{"formula": "SrCaAs2P4", "sg": "P1", "xc": "r2SCAN", "heat of formation [eV atom⁻¹]": -0.7}
{"formula": "ordered In0.5Ga0.5As", "sg": "P-4m2, No. 115", "xc": "r²SCAN+D3(BJ)-ATM", "heat of formation [eV atom⁻¹]": -0.4}
{"formula": "MgAg5Ga6", "sg": "C2/m, No. 12", "xc": "LDA", "DOS near EF (about ±0.4 eV) [states/eV per atom]": 0.333}
{"formula": "CaAg2SnS4", "sg": "I-42m, No. 121", "xc": "MACE-MPA-0+D3(BJ) (machine-learned potential)", "remark": "doubtful: it relaxed to a cell whose proportions differ from the given one's by over 8%", "volume [Å³ per atom]": 25}
{"formula": "Ta2NbGa2(100) surface", "sg": "P4/mbm, No. 127", "case": "slab thickness = 6.8 Å", "xc": "HSE06", "work function Φ [eV]": 4.3}
{"formula": "Sm3SbO3", "sg": "C2/m, No. 12", "xc": "PBEsol", "lattice constant a [angstrom]": 13.68, "b-axis lattice constant [angstrom]": 3.808, "c lattice constant [angstrom]": 12.10, "density [g/cm^3]": 7.509, "nearest-neighbor distance averaged over all atoms [angstrom]": 2.402, "angle β between the conventional lattice vectors a and c [deg]": 119.4, "experiment": "a = 13.332, b = 3.95, c = 11.919 Å (293 K, X-ray diffraction, on the paper's own axes)"}
{"formula": "ordered Hg0.25Zn0.75Se0.75Te0.25", "sg": "P3m1, No. 156", "case": "S_{Te}, 1 of 4 replaced", "xc": "HSE06", "theoretical maximum bandgap in the neighbourhood of the Fermi energy [eV]": 0.613, "theoretical gap between the highest occupied and lowest unoccupied levels [eV]": 0.613}
{"formula": "Cu2MoSe4", "sg": "I-42m", "case": "sheet, 3 layers", "xc": "LDA", "direction-averaged hole mass mh (harmonic mean) [m_e]": 0.722}
{"formula": "Sr2MgPoO6", "sg": "C2/m, No. 12", "case": "Br_{Po}, 1 of 4 replaced", "xc": "HSE06", "remark": "doubtful: the cell isn't fully relaxed", "ΔE_sub [eV]": 5.5}
{"formula": "TiPd5Sb", "sg": "P4/mmm", "case": "Cd substituting for Sb, 1 in 4", "xc": "LDA", "DOS near EF (about ±0.4 eV) [states/eV per atom]": 0.513}
{"formula": "ilmenite-type CaSnO3(11-20) surface", "case": "slab thickness = 8.3 Å", "xc": "r²SCAN+rVV10", "surface energy [J/m²]": 1.5}
{"formula": "Fe3Al4(100) surface", "sg": "I4/mmm, No. 139", "case": "slab thickness = 7.4 Å", "xc": "PBEsol", "work function Φ [eV]": 4.1}
{"formula": "hcp Ru", "case": "substitutional vanadium dopant, 2.78% V doping", "xc": "r2SCAN", "DOS near EF (about ±0.4 eV) [states/eV per atom]": 0.795}
{"formula": "ordered SnSi1.5Ge1.5C", "sg": "I-4m2, No. 119", "xc": "MACE-MPA-0 (machine-learned potential)", "remark": "doubtful: it relaxed to a cell whose proportions differ from the given one's by over 8%", "min. optical phonon freq. at Γ (imag. as negative) [1/cm]": 52.11}
{"formula": "BeHfSi", "sg": "P6_3/mmc, No. 194", "case": "Sn_{Si}, 1 of 24 replaced", "xc": "AM05", "remark": "doubtful: it includes the strain energy of another functional's geometry", "ΔE_sub [eV]": 2.1}
{"formula": "HfTeSe4", "sg": "C2/m, No. 12", "case": "two-dimensional crystal, 1L", "xc": "HSE06+D3", "VBM depth below vacuum [eV]": 5.9}